Calculated properties

According to PET-OMAD-S (machine-learned potential), Pb5As3H (P63/mcm) has a volume per atom of 24 Å3/atom.
At the PET-MAD-S 1.6 (machine-learned potential) level, ordered Ga0.75Al0.25P0.75Sb0.25 (Pmm2) shows a minimum optical phonon frequency ω_min at the Γ point (imaginary modes negative) of 65.63 cm⁻¹.
At the RPBE level, SrNi2As2 (I4/mmm) ((001) biaxial strain, ε_∥ = +3%, ε_⊥ = 0) shows a minimum optical phonon frequency ω_min at the Γ point (imaginary modes negative) of 46.77 cm⁻¹.
At the DFT-PBEsol level, ordered Sc0.875Al0.125N (C2/m) (+2.4% uniaxial deformation along [100]) shows a volume per atom of 11 Å3/atom.
According to DFT-PBEsol, NbMnB (P-62m) (remark: doubtful) has a D(E) averaged from about 0.2 eV below to about 0.2 eV above E_F of 0.397 states/eV per atom.
At the HSE06@PBE level, SnSi2O6 (C222) shows a theoretical VBM–CBM gap of 5.3 eV.
At the MACE-MPA-0 (machine-learned potential) level, SnGe7 (P-43m) (on the lattice of SnSi7) shows an isotropic shear modulus μ (Hill approximation) of 36.60 GPa, an E_Hill of 98.81 GPa, an elastic stiffness c11 of 139.8 GPa, an elastic stiffness c12 of 94.63 GPa, an elastic stiffness c44 of 50.57 GPa and an isotropic Poisson ratio (VRH) of 0.350.
According to r²SCAN+rVV10, Al2B4N5As (Cm) has a volume per atom of 12 Å3/atom.
According to PET-OMat-S (machine-learned potential), CuAlW2O8 (C2/c) (remark: without LO-TO splitting) has a highest Γ-point phonon frequency of 851 cm⁻¹.
At the DFT-PBEsol level, BaBe3O4 (P-62c) shows a formation energy per atom of -2.8 eV/atom.
At the DFT-PBE level, CdSnSTe (P4/mmm) shows a formation energy per atom of -0.3 eV/atom.
According to PBE+D3(BJ), La2Se2HI (Pmm2) has a volume per atom of 27 Å3/atom.
At the PET-OMAD-S (machine-learned potential) level, In4SbP3 (P-43m) (+3% biaxial strain in the (001) plane) shows a volume per atom of 28 Å3/atom.
According to DFT (LDA), ordered GaSe0.25S0.75 (P3m1) (-2.4% (0001) biaxial strain) has a volume per atom of 21 Å3/atom.
At the RPBE level, FeCo2Ni (P4/mmm) shows a formation energy per atom of 0.0 eV/atom.
According to PBE+D3(BJ), rock-salt InN has a total energy per atom referenced to the wurtzite (B4) structure of 158.1 meV/atom.
According to PET-MAD-S 1.6 (machine-learned potential), ordered W0.6Mo0.4Si2 (Fmmm) (+1.5% uniaxial deformation along [100]) has a volume per atom of 13 Å3/atom.
At the DFT (LDA) level, ScGaN2 (P4/mmm) (-1.6% uniaxial strain along [100]) shows a volume per atom of 10 Å3/atom.
According to DFT-PBEsol, LiMnO2 (Fddd) (-0.75% (001) biaxial strain) has a volume per atom of 9 Å3/atom. Experiment gives unstrained LiMnO2 (Pmmn) a volume of 9.26 Å³/atom (diffraction).
At the PBE+D3 level, In3GaAs4 (P-43m) shows a volume per atom of 28 Å3/atom.
According to DFT (LDA), Co2Cu3 (R-3m) (-3% (0001) biaxial strain) has a D(E) averaged from about 0.2 eV below to about 0.2 eV above E_F of 0.954 states/eV per atom, a spin polarization near E_F of -50.49 % and a largest local magnetic moment (spin contribution) of 1.289 μB.
At the DFT-PBE level, a 2D form of BiSbSe3 shows a valence band maximum below the vacuum level of 5.7 eV.
According to PBE+D3(BJ), ordered InSe0.5S0.5 (P-6m2) has a B_0 of 28 GPa.
According to DFT-PBE, ordered Co2Ge0.5Si0.5 (P-6m2) has a volume per atom of 11 Å3/atom.
At the DFT-PBEsol level, C3Si (P3m1) ([0001], [1-100] shear strain component = +2.4%) (remark: without LO-TO splitting) shows a highest Γ-point phonon frequency of 1104 cm⁻¹.
At the MACE-MPA-0+D3(BJ) (machine-learned potential) level, MgAl2S2Se2 (R-3m) shows a B_0 of 52 GPa.
At the DFT-PBE level, SnGeSi (Cm) (-1.6% biaxial strain in the (001) plane) shows a volume per atom of 26 Å3/atom.
According to DFT (r2SCAN), a sheet of W2SSe3 (+2% uniaxial strain in its plane, at right angles to a shortest lattice vector) has an in-plane strain perpendicular to the loading direction of -0.397 %.
According to DFT-PBEsol, Ti2SnO6 (C222) has a formation energy per atom of -2.4 eV/atom.
According to DFT-PBEsol, MnCr2Co (P3m1) has a volume per atom of 11 Å3/atom.
According to DFT-PBEsol, Ta2Nb2WC5 (R-3m) has a cell length a of 3.129 Å, a unit cell dimension c of 38.26 Å, a density of 12.15 g/cm³, an avg. NN distance r_NN of 2.202 Å, a smallest first-neighbour distance of niobium of 2.215 Å and a longest Nb–neighbour distance in the first coordination sphere of 2.234 Å.
At the DFT (r2SCAN) level, Ga4Al2PAs5 (Cm) (remark: doubtful: it includes the strain energy of another functional's geometry) shows a formation energy per atom of -0.5 eV/atom.